Calculated properties

[HSE] Ru2CoPt4Ti in P4/mmm (remark: not the ground state): density of electronic states g(E) within roughly 0.2 eV on either side of the Fermi level = 0.372 states/eV per atom, spin polarization around the Fermi energy = -7.97 %, largest single-site spin moment (m_max) = 2.560 μB
[r²SCAN] CoPdZrSi2 in #22: calculated band gap Eg = 0.00 eV
[r²SCAN] Y3PdNiCuSi3 in #174: calculated band gap Eg = 0.00 eV
[SevenNet-l3i5 (machine-learned potential)] β-MgMoO4 in C2/m, +4.5% uniaxial strain along [100]: average volume per atom = 14.2 Å³ per atom [experiment: unstrained MgMoO4 (C2/m): volume = 13.23 Å³/atom (293 K, diffraction)]
[PBEsol+D3(BJ)] CClAs in #107, at a pressure of 1.5 GPa: average volume per atom = 25.3 Å³ per atom
[r2SCAN+D3(BJ)] C16H8N2 in #2, at a pressure of 1 GPa: lowest optical phonon frequency at Γ (imaginary shown as negative) = 67.17 cm^-1
[MACE-MPA-0 (machine-learned potential)] LaMnTiGe2 in #119: ΔHf = -0.62 eV/atom
[vdW-DF3-opt2] In2AsP in #44 (remark: doubtful: it includes the strain energy of another functional's geometry): energy relative to the P4/nmm ordering = 1.905 meV atom⁻¹
[r²SCAN] SrZrSb in #139, +3.6% biaxial strain parallel to (001), zero out-of-plane strain: density of electronic states g(E) within roughly 0.2 eV on either side of the Fermi level = 0.929 states/eV per atom, total energy per atom referenced to zero strain = 26.50 meV atom⁻¹, direction-averaged in-plane stress σip (positive for tension) = 3.774 GPa
[N12] tetragonal perovskite SrSnO3, (001) plane strained biaxially by -3%: total energy per atom referenced to zero strain = 22.91 meV atom⁻¹, direction-averaged in-plane stress σip (positive for tension) = -9.388 GPa
[GGA-PBEsol] Ag9Cu in #12, at a pressure of 16 GPa: average volume per atom = 14.6 Å³ per atom
[DD-RSH-CAM] ZnHfF6 in P-31c: calculated band gap Eg = 12.95 eV